{"compound": "CsMg4Sb3", "space_group": "P4/mmm, tetragonal", "system": "pressurized to 2 GPa", "method": "HISS+SOC", "computed E_g (direct) [eV]": 1.416}
{"compound": "CuGa2LiS2Se2", "space_group": "C2, monoclinic", "system": "(010) plane strained biaxially by -1.2%", "method": "DD-RSH-CAM", "computed E_g (direct) [eV]": 3.141}
{"compound": "NbRb3SeTe3", "space_group": "R3m, rhombohedral", "system": "(0001) plane strained biaxially by -2.4%", "method": "LMBJ", "computed E_g (direct) [eV]": 1.591}
{"compound": "HgZn2CdSSe3", "space_group": "Cm", "system": "+0.75% biaxial strain in the (001) plane", "method": "HSE06", "computed E_g (direct) [eV]": 1.313, "strain energy E_s [meV per atom]": 0.688, "half-trace of the in-plane stress tensor (compression negative) [GPa]": 0.580}
{"compound": "Br2Mg2Se", "space_group": "P-3m1, trigonal", "method": "r2SCAN+D4", "computed E_g (direct) [eV]": 4.062}
{"compound": "As4Cs3H4Rb", "space_group": "P1, triclinic", "system": "pressurized to 2 GPa", "method": "DD-RSH-CAM+SOC", "computed E_g (direct) [eV]": 1.726}
{"compound": "Cd6S5Se", "space_group": "C222, orthorhombic", "method": "HSE06", "computed E_g (direct) [eV]": 1.996}
{"compound": "cadmium sulfide", "space_group": "R3m, rhombohedral", "method": "rVV10", "computed E_g (direct) [eV]": 0.899, "lab value": "CdS (P63mc): band gap = 2.42 eV"}
{"compound": "ClNaSeSr", "space_group": "R3m, rhombohedral", "method": "LDA", "computed E_g (direct) [eV]": 2.590}
{"compound": "AsIn6P2Sb3", "space_group": "P3m1, trigonal", "method": "r2SCAN0", "computed E_g (direct) [eV]": 0.372}
{"compound": "BaHLiO", "space_group": "P4/nmm, tetragonal", "method": "HSE06", "computed E_g (direct) [eV]": 3.319}
{"compound": "TlInCd2F4Cl2", "space_group": "I4mm", "system": "at 4 GPa", "method": "DD-r2SCANH", "computed E_g (direct) [eV]": 4.257}
{"compound": "AuC2N3", "space_group": "Cmcm, orthorhombic", "system": "(001) plane strained biaxially by +1.2%", "method": "r2SCAN+rVV10", "computed E_g (direct) [eV]": 2.537}
{"compound": "AsBe4Na4P3", "space_group": "I4mm, tetragonal", "method": "GW (G0W0 from r2SCAN)", "computed E_g (direct) [eV]": 2.600}
{"compound": "Ba2GaO6Sb", "space_group": "Fm-3m, cubic", "method": "HSE06", "computed E_g (direct) [eV]": 2.092}
{"compound": "Ge3O6Sn", "space_group": "R3, rhombohedral", "system": "pressurized to 0.5 GPa", "method": "HSE06", "computed E_g (direct) [eV]": 4.293}
{"compound": "K2NiF4-type cesium tetrachlorocadmate", "method": "TPSS", "computed E_g (direct) [eV]": 3.836}
{"compound": "BeHgMgTe3", "space_group": "Imm2, orthorhombic", "method": "revPBE0", "computed E_g (direct) [eV]": 2.466}
{"compound": "Cd3Mg3Se5Te", "space_group": "P3m1, trigonal", "system": "-0.8% [0001] uniaxial strain", "method": "vdW-DF2", "computed E_g (direct) [eV]": 0.173}
{"compound": "C4Si3Ti", "space_group": "P3m1, trigonal", "system": "under uniaxial strain of +2.4% in the [0001] direction, other dimensions fixed", "method": "HSE06", "computed E_g (direct) [eV]": 2.057}
{"compound": "CaPdTe", "space_group": "F-43m, cubic", "method": "GW (G0W0 from r2SCAN)", "computed E_g (direct) [eV]": 0.497}
{"compound": "B2S3", "space_group": "Cmc21", "system": "+1% uniaxial strain along [100]", "method": "HSE06", "computed E_g (direct) [eV]": 3.073}
{"compound": "Ba2GeO6Ti", "space_group": "Fm-3m, cubic", "method": "PBEsol", "computed E_g (direct) [eV]": 2.720}
{"compound": "magnesium cyanamide", "space_group": "I-42d, tetragonal", "method": "r²SCAN", "computed E_g (direct) [eV]": 4.877}
{"compound": "As4Ir4Se3Te", "space_group": "R3, rhombohedral", "method": "mBEEF", "computed E_g (direct) [eV]": 1.725}
{"compound": "Mg2Cd2SSe3", "space_group": "P3m1", "system": "+2% biaxial strain in the (11-20) plane", "method": "DD-r2SCANH", "computed E_g (direct) [eV]": 2.723}
{"compound": "delta-NOTa", "system": "(001) plane strained biaxially by -4.5%", "method": "HSE06", "computed E_g (direct) [eV]": 3.412, "lab value": "unstrained NOTa (C2/m): smallest direct gap = 2.59 eV (powder, optical)"}
{"compound": "In3N7Sc4", "space_group": "R3m, rhombohedral", "method": "DD-r2SCANH", "computed E_g (direct) [eV]": 2.541}
{"compound": "Cd3Hg2S4Te", "space_group": "Imm2, orthorhombic", "system": "pressurized to 1 GPa", "method": "HSE06", "computed E_g (direct) [eV]": 0.751}
{"compound": "Cu2MgSiTe4", "space_group": "I-42m, tetragonal", "method": "optB88-vdW", "computed E_g (direct) [eV]": 0.463}
{"compound": "K4IClBr2", "space_group": "I-4", "system": "+2.25% biaxial strain in the (001) plane", "method": "HSEsol", "computed E_g (direct) [eV]": 4.980}
{"compound": "ScAlN2", "space_group": "P-4m2", "system": "+2% biaxial strain in the (001) plane", "method": "GW (G0W0 from HSE06)", "computed E_g (direct) [eV]": 4.655}